Calculated properties

crystal  space group  system  expt.  method  result
monoclinic Sr2ZnGa3  Cm, #8  -  -  HSE  N(E) within ~0.2 eV of EF 0.282 states/eV per atom
cubic BaSnO3  Pm-3m  -  volume 13.87 Å³/atom (diffraction)  HSE  volume 14.0 Å³/atom
tetragonal La2InCd  P4/mmm, #123  -  -  GGA-PBEsol  volume 29.2 Å³/atom
trigonal AcCuTeO6  P312, #149  -  -  r2SCAN+rVV10  magnetic moment per atom 0.22 μB per atom
tetragonal ScZrTi2Bi2  I4mm, #107  -  -  GGA-PBEsol  calculated band gap 0.00 eV
Ba2AlNbO6  Pmmm  on the lattice of Pb2AlNbO6  -  M05-2X  calculated minimum direct energy gap 5.221 eV
tetragonal CO2  P42/mnm, #136  -  -  HSE06+D3  lowest zone-center optical phonon frequency (negative if imaginary) 88.22 cm⁻¹
MoSi2-type Au2Al  -  biaxially strained by +3% in the (110) plane, cell otherwise fixed  unstrained Au2Al (phase not stated): band gap 0 eV (metallic, no gap)  LDA  calculated band gap 0.00 eV